Calculations on NaP₂S₆Sm (space group P2₁/c) with r²SCAN+D3 (remark: 4f levels left out) yield a calculated VBM–CBM gap of 3.13 eV. With evGW0, we obtain for 1T-GeI₂ (geometry: r2SCAN-rVV10) a calculated VBM–CBM gap of 2.97 eV. Measurements on it find a band gap of 2.59 eV (optical measurement). With r²SCAN0, we obtain for TlAsS2 (space group P21/c) (on the r2SCAN+rVV10 structure) a calculated VBM–CBM gap of 3.00 eV. In the lab, it shows a band gap of 1.8 eV (lorandite). Calculations on defect chalcopyrite Ga₂S₄Zn (geometry optimized with r2SCAN) with HISS yield a calculated VBM–CBM gap of 4.09 eV. With r²SCAN0, we obtain for rock-salt NY (space group Fm3̄m) a calculated VBM–CBM gap of 2.03 eV. In experiments on it, the band gap is 1.5 eV. With G0W0 from r²SCAN, we obtain for Bi₁₂GeO₂₀ (space group I23) (geometry optimized with r2SCAN) a calculated VBM–CBM gap of 3.84 eV. In the lab, Bi12GeO20 (I23) shows a band gap of 3.2 eV (single crystal). Calculations on Ba₂Cu₃NaS₅ (space group C2/m) with r²SCAN0 yield a calculated VBM–CBM gap of 2.52 eV. With LC-ωPBE, we obtain for wurtz-stannite Cu₂S₄SiZn (geometry optimized with r2SCAN) a calculated VBM–CBM gap of 7.62 eV. As measured, it has a band gap of 2.97 eV (wurtz-stannite, 300 K, indirect).